Simulation summary

* beta-barium hexafluorozirconate: DFT-PBEsol calculated E$_{g}$ (direct) 6.62 eV
* BaAl$_{4}$Se$_{7}$ in Pc: r2SCANh average volume per atom 26.7 Å3/atom; vs measured: volume = 25.32 Å³/atom (93 K, diffraction)
* LiCrSe$_{2}$ in Fd$\bar{3}$m: DFT-PBE density 4.86 g cm⁻³, ΔE vs. competing phases 27 meV atom⁻¹, cohesive energy 3.56 eV atom⁻¹
* CrF2 in P42/mnm: r2SCAN+rVV10 largest atom-resolved magnetic moment 3.14 Bohr magnetons, magnetisation μ$_{0M}$ 1.15 T, min(E$_{non}$-FM) − E$_{FM}$ 3 meV per magnetic atom; vs measured: CrF2 (distorted rutile, P21/c): ordered moment = 3.96 μB (for Cr)